compound & space group & case & method & remark & result & experimental value \\
\hline
TiNbSi2 & Immm, #71 & uniaxially strained by -1.2% along [010] & PBEsol & - & minimum optical phonon frequency ω_min at the Γ point (imaginary modes negative) 80.98 cm-1 & - \\
GeSnO2 & Imma, #74 & - & PBE & - & average electron effective mass 0.36 m0 & - \\
Ca2TiBiO6 & Fm-3m, #225 & - & SevenNet-0 (machine-learned potential) & without LO-TO splitting & highest Γ-point phonon frequency 764 cm-1 & - \\
cubic cesium lead bromide & - & under an applied pressure of 1.5 GPa & HSE06+D3(BJ) & - & calculated E_g^dir 1.763 eV & - \\
monoclinic LaTaO4 & P21/c & -0.5% uniaxial strain along [010] & LDA & - & volume per atom 13.1 Å^3/atom & unstrained LaTaO4 (P21/c): volume = 13.58 Å³/atom (diffraction) \\
Al8P2As3Sb3 & P3m1 & +2.4% uniaxial strain along [0001] & PBE & doubtful: the gap is so narrow that the bands may be inverted & directional harmonic mean hole mass ⟨1/m_h*⟩⁻¹ 0.254 m0 & - \\
Fe2SnSi & P-6m2, #187 & - & PBEsol & - & volume per atom 14.5 Å^3/atom & - \\
Zn2SSe & R3m, #160 & uniaxially strained by +2.25% along [1-100] & PBE & - & strain averaged over the two transverse directions -0.621 % & - \\
Mo2Ta2Se3Te5 & - & 2D sheet & PBE & doubtful & electron work function 4.67 eV & - \\
Na4Au3 & Cmmm, #65 & -0.5% biaxial strain parallel to (001) & PBEsol & - & largest Au–ligand distance in the first coordination shell 3.058 Å; perpendicular strain ε_⊥ along the (001) normal 0.137 % & - \\
2H-cuprous aluminate & P63/mmc, #194 & -1.2% biaxial strain parallel to (0001) & r2SCAN & without LO-TO splitting & highest Γ-point phonon frequency 878 cm-1 & unstrained CuAlO2 (rhombohedral delafossite, R-3m): highest zone-centre phonon = 767.2 cm⁻¹ (Raman spectroscopy) \\
Co3PtSi4 & R3 & - & LDA & doubtful: it includes the strain energy of another functional's geometry & E_f -0.60 eV atom⁻¹ & - \\
A-type Y2O3 & P-3m1 & +3% biaxial strain in the (11-20) plane, other dimensions held & PBEsol & - & minimum optical phonon frequency ω_min at the Γ point (imaginary modes negative) 127.5 cm-1; orientationally averaged electronic relative permittivity ε_r,∞ 4.474 & unstrained Y2O3 (Ia-3): electronic permittivity = 3.7 (square of refractive index) \\
Co2Ni2GeSi3 & Pm, #6 & - & rSCAN & - & mean density of states in a window of roughly ±0.2 eV centred on E_F 0.309 states/eV per atom & - \\
RbKMnO2 & C2/c, #15 & - & r2SCAN & - & maximum local spin moment 4.290 μB & - \\
Ge3Si13 & Cm, #8 & uniaxially strained by -1% along [100] & PBE & - & directional harmonic mean hole mass ⟨1/m_h*⟩⁻¹ 0.192 m0; strain energy E_s 1.042 meV atom⁻¹; axial stress under uniaxial loading (tensile positive) -1.620 GPa & - \\
Ba2MnSnO6 & P-3m1, #164 & uniaxially strained by -1% along [0001] & PBE & - & unit-cell parameter a 5.902 Å; c 5.221 Å; density 5.738 g/cm³; mean nearest-neighbour distance 2.135 Å; shortest center-to-vertex distance in the Sn coordination polyhedron 2.098 Å; largest Sn–ligand distance in the first coordination shell 2.098 Å & - \\
ScRh3C & Pm-3m & on the lattice of ErRh3C & SevenNet-l3i5 (machine-learned potential) & - & minimum optical phonon frequency ω_min at the Γ point (imaginary modes negative) 86.95 cm-1 & - \\
ScSn2TaO6 & Pmm2, #25 & - & PBE & - & E_f -2.32 eV atom⁻¹ & - \\
AuNi3 & R-3m, #166 & - & EAM (force field) & - & volume per atom 12.7 Å^3/atom & - \\
LiCd2 & P6/mmm & - & LDA & - & mean density of states in a window of roughly ±0.2 eV centred on E_F 0.291 states/eV per atom; average band velocity magnitude at E_F 10.34 10⁵ m/s & - \\
HfZrO4 & P-4m2 & -1% uniaxial strain along [001] & GW (G0W0@PBE) & - & calculated E_g 5.75 eV & - \\
ZrTaWN3 & P3m1, #156 & - & PBE & - & calculated E_g 0.00 eV & - \\
PdSbI & Pca21 & -3% biaxial strain in the (001) plane & PBE+D3(BJ) & - & unit-cell parameter a 6.440 Å; b 6.631 Å; c 6.904 Å; density 8.000 g/cm³; mean nearest-neighbour distance 2.688 Å; shortest center-to-vertex distance in the I coordination polyhedron 2.774 Å & - \\